Ca₂SrF₇ (Cm, #8) | r2SCAN | nearest neighbours (F–F) 2.16 Å | nearest neighbours (Ca–F) 2.29 Å | nearest neighbours (Sr–F) 2.44 Å
Y2RhPt3Ga4 (P-4m2) | r2SCAN | mean Bader charge (Y) 1.86 e | mean Bader charge (Rh) -0.72 e | mean Bader charge (Pt) -1.54 e | mean Bader charge (Ga) 0.41 e
Co₂Ti₅ (C2/c, #15) | r2SCAN | field gradient Vzz (Co) 1.48 ×10²¹ V/m² | field gradient's asymmetry (Co) 0.81 | quadrupole coupling size (Co) 15.0 MHz | highest NQR line (Co) 2.99 MHz
Ti₂MnZnO₆ (R3, #146) | r2SCAN+U | quadrupole coupling size (Mn) 12.3 MHz | highest NQR line (Mn) 3.68 MHz
Ta₄TiS₁₀ (R3m, #160) | HSE06 | sizes of the largest moments within atomic spheres (Ta) 0.36 μB
Dy3NiGaS7 (P63) | r2SCAN | bulk modulus 69 GPa
Mg6ZnFeO8 (Cmmm) | r2SCAN+U | energy of formation -2.66 eV per atom
NiCdHgF₆ (P3̄1c, #163) | r2SCAN+U | hole mass (in the ab plane) 16 m_e | hole mass (along c) 12 m_e
YCo5Ga7 (Imm2) | r2SCAN | elastic constant (C44) 69.5 GPa | elastic constant (C55) 67.7 GPa | elastic constant (C66) 71.8 GPa
TiCeNaO₄ (P4/nmm, #129) | r2SCAN+U | nearest neighbours (Ti–O) 1.75 Å | nearest neighbours (Na–O) 2.28 Å | nearest neighbours (Ce–O) 2.34 Å
LaYGeCl2 (P3m1) | r2SCAN+rVV10 | electron mass (in the ab plane) 0.30 m_e | electron mass (along c) 0.85 m_e
In₂SiTe (I4̄2d, #122) | r2SCAN+rVV10 | energy of formation -0.14 eV per atom
L12 Ni3Pd (Pm-3m) | r2SCAN | net moment 0.68 μB per atom [lab value: Ni0.75Pd0.25 (alloy, Fm-3m): saturation moment per atom = 0.59 μB]
RhZnF₆ (R3̄, #148) | r2SCAN | field gradient Vzz (Zn) -0.78 ×10²¹ V/m² | field gradient's asymmetry (Zn) 0.00 | quadrupole coupling size (Zn) 2.30 MHz | highest NQR line (Zn) 0.689 MHz | field gradient Vzz (Rh) 23.7 ×10²¹ V/m² | field gradient's asymmetry (Rh) 0.00
MnRhSn (P63/mmc) | r2SCAN | unscreened plasma energy of free electrons 5.87 eV | least unscreened plasma energy over polarisations 5.75 eV | lowest plasmon 17.44 eV | plasmonic quality −ε1/ε2 at 633 nm 0.15 | sunlight absorbed by an opaque piece 44 % | daylight through a 10 nm film 33 %
Sr₂SeBr₂ (R3̄m, #166) | HSE06 | calculated least direct gap 4.71 eV | calculated band gap with spin-orbit coupling 4.25 eV | calculated least direct gap with spin-orbit coupling 4.57 eV
CsF·2H₂O (Pmc2₁, #26) | r2SCAN | r2SCAN gap without the coupling 5.93 eV
CuBi₂SbO₆ (P2₁/c, #14) | r2SCAN | hydrostatic bulk modulus 59.1 GPa
Pd₈Hf₂P (Immm, #71) | r2SCAN | volume 15.8 Å³ per atom
SrSbS₂I (P2₁/m, #11) | r2SCAN+rVV10 | quadrupole coupling size (Sb) 366 MHz | highest NQR line (Sb) 99.3 MHz | field gradient Vzz (I) -4.25 ×10²¹ V/m² | field gradient's asymmetry (I) 0.78 | quadrupole coupling size (I) 70.7 MHz | highest NQR line (I) 19.4 MHz
CoZrSc (Cmc2₁, #36) | r2SCAN | electrons per atom (filled shells, Sc 3d) 1.8 | band centre from the Fermi level (filled shells, Sc 3d) -1.46 eV | electrons per atom (filled shells, Zr 4d) 3.3 | band centre from the Fermi level (filled shells, Zr 4d) -1.87 eV | electrons per atom (filled shells, Co 3d) 7.9 | band centre from the Fermi level (filled shells, Co 3d) -2.09 eV
SrScB₂O₆ (R3̄, #148) | r2SCAN | colour CIELAB (L*) 20 | colour CIELAB (a*) 12 | colour CIELAB (b*) -9 | colour CIELAB (C*) 15
PtSr₂P (P2₁/m, #11) | r2SCAN+rVV10 | volume 26.0 Å³ per atom
Nb₂Ba₄O₉ (P3̄m1, #164) | r2SCAN with spin–orbit coupling | valence spin splitting 0.00 meV | valence spin splitting coefficient α 0.00 eV Å | conduction spin splitting 0.00 meV | conduction spin splitting coefficient α 0.00 eV Å
C₆H₃Cl₃O (P2₁/c, #14) | r2SCAN+rVV10 | mean Bader charge (C) 0.17 e | mean Bader charge (H) 0.28 e | mean Bader charge (O) -1.18 e | mean Bader charge (Cl) -0.23 e
TiSrSi₂O₇ (Cmcm, #63) | r2SCAN | mean Bader charge (Sr) 1.69 e | mean Bader charge (Ti) 2.28 e | mean Bader charge (Si) 3.34 e | mean Bader charge (O) -1.52 e
Al₂CuLa₈ (C2/m, #12) | r2SCAN | interband ε2 (0.5 eV) 95 | interband ε2 (0.75 eV) 66 | interband ε2 (1 eV) 45 | interband ε2 (1.25 eV) 40 | interband ε2 (1.5 eV) 35 | interband ε2 (2 eV) 25
Mn₄Cu₃O₁₂ (Immm, #71) | r2SCAN+U | mean Bader basin volume (Cu) 8.2 Å³ | mean Bader basin volume (Mn) 6.6 Å³ | mean Bader basin volume (O) 10.7 Å³
K2Tl3GaI6 (C2/m) | r2SCAN+rVV10 | energy of formation -0.95 eV per atom
SrEr2S4 (Pnma) | r2SCAN | mean electron mass 0.51 electron masses
Ag3UI2Br6 (C2/m) | r2SCAN+U | mean electron mass 9.80 electron masses
Co₃CaGe₂ (P6/mmm, #191) | r2SCAN | resistivity times mean free path along worst axis 25.3 ×10⁻¹⁶ Ω m²